Calculated properties

Task: estimate the DFT-PBEsol result for tetragonal AlN3Sc2 in I-4m2, no. 119.
Answer: density 3.402 g cm⁻³, mean nearest-neighbour (NN) spacing 2.012 Å, length of lattice vector a 3.312 Å, length of lattice vector c 14.14 Å and average nearest-neighbor distance at the 4-coordinate Sc site 2.081 Å

Task: estimate the DFT-r2SCAN result for zinc-blende GaN in F-43m, no. 216 (under 4 GPa pressure).
Answer: volume 11.5 Å³ per atom
In the lab, GaN (P63mc) at ambient pressure shows a volume of 11.52 Å³/atom (diffraction).